Computed values

HSE06 gives BaCaF6V in P-31c, trigonal a maximum absolute local magnetic moment on V (atomic-sphere integration) of 2.29 Bohr magnetons.

HSE06 predicts that B2CeFO4 in Pbca, orthorhombic has a maximum absolute local magnetic moment on Ce (atomic-sphere integration) of 0.94 Bohr magnetons.

HSE06 predicts that La3Ni2O7 in Cmcm, orthorhombic has a maximum absolute local magnetic moment on Ni (atomic-sphere integration) of 1.43 Bohr magnetons. In the lab, it shows an ordered moment of 0.66 μB (powder, for Ni, 4 K, muon spin rotation).

HSE06 gives VOCl in Pmmn a maximum absolute local magnetic moment on V (atomic-sphere integration) of 1.52 Bohr magnetons. In experiments on it, the ordered moment is 1.48 μB (orthorhombic, for V, 4 K).

HSE06 gives Ac2CoCuO6 in C2/m, monoclinic a maximum absolute local magnetic moment on Co (atomic-sphere integration) of 2.91 Bohr magnetons and a maximum absolute local magnetic moment on Cu (atomic-sphere integration) of 1.00 Bohr magnetons.

HSE06 predicts that MnNa2O6Si2 in Pnnm, orthorhombic has a maximum absolute local magnetic moment on Mn (atomic-sphere integration) of 4.29 Bohr magnetons.

HSE06 gives Br4CeCs in Cmcm, orthorhombic a maximum absolute local magnetic moment on Ce (atomic-sphere integration) of 0.99 Bohr magnetons.

HSE06 predicts that Cl8MnNa6 in Fm-3m, cubic has a maximum absolute local magnetic moment on Mn (atomic-sphere integration) of 4.53 Bohr magnetons.

HSE06 predicts that La2VN2 in C2/m has a maximum absolute local magnetic moment on V (atomic-sphere integration) of 0.56 Bohr magnetons.

HSE06 gives MoNaO6Si2 in C2/c, monoclinic a maximum absolute local magnetic moment on Mo (atomic-sphere integration) of 1.72 Bohr magnetons.

HSE06 predicts that CuLa4Te3 in Cmmm, orthorhombic has a maximum absolute local magnetic moment on Cu (atomic-sphere integration) of 0.10 Bohr magnetons.

HSE06 gives B2FeLi2MnO6 in Cc, monoclinic a maximum absolute local magnetic moment on Mn (atomic-sphere integration) of 4.13 Bohr magnetons and a maximum absolute local magnetic moment on Fe (atomic-sphere integration) of 3.37 Bohr magnetons.

HSE06 gives BaCu2O3 in Cmmm, orthorhombic a maximum absolute local magnetic moment on Cu (atomic-sphere integration) of 0.66 Bohr magnetons.

HSE06 predicts that Ca2AlCrO5 in Ima2 has a maximum absolute local magnetic moment on Cr (atomic-sphere integration) of 2.38 Bohr magnetons.

HSE06 predicts that C18H20CuN6O10 in P-1 has a maximum absolute local magnetic moment on Cu (atomic-sphere integration) of 0.74 Bohr magnetons.

HSE06 gives CuF6GaNa in P-31c, trigonal a maximum absolute local magnetic moment on Cu (atomic-sphere integration) of 0.83 Bohr magnetons.

HSE06 gives CaPaMo2O8 in I-4 a maximum absolute local magnetic moment on Mo (atomic-sphere integration) of 1.00 Bohr magnetons and a maximum absolute local magnetic moment on Pa (atomic-sphere integration) of 0.11 Bohr magnetons.

HSE06 gives Ag2Br6Cs2Mn in R-3m, rhombohedral a maximum absolute local magnetic moment on Mn (atomic-sphere integration) of 4.54 Bohr magnetons.

HSE06 predicts that Cl3H2Ti in P6_3/mmc, hexagonal has a maximum absolute local magnetic moment on Ti (atomic-sphere integration) of 0.72 Bohr magnetons.

HSE06 gives Ba2MnO6Ru in C2/m, monoclinic a maximum absolute local magnetic moment on Mn (atomic-sphere integration) of 3.30 Bohr magnetons, a maximum absolute local magnetic moment on Ru (atomic-sphere integration) of 1.53 Bohr magnetons and a maximum absolute local magnetic moment on O (atomic-sphere integration) of 0.16 Bohr magnetons.

HSE06 gives Ba2CoO6Pd in C2/m, monoclinic a maximum absolute local magnetic moment on Co (atomic-sphere integration) of 2.96 Bohr magnetons, a maximum absolute local magnetic moment on O (atomic-sphere integration) of 0.27 Bohr magnetons and a maximum absolute local magnetic moment on Pd (atomic-sphere integration) of 0.13 Bohr magnetons.

HSE06 predicts that Cu2PdF6 in C2/c has a maximum absolute local magnetic moment on Cu (atomic-sphere integration) of 0.80 Bohr magnetons.

HSE06 predicts that Cl8CsMn2Sb in R32, rhombohedral has a maximum absolute local magnetic moment on Mn (atomic-sphere integration) of 4.27 Bohr magnetons.

HSE06 predicts that BaBr6TlU in P-31c, trigonal has a maximum absolute local magnetic moment on U (atomic-sphere integration) of 2.79 Bohr magnetons.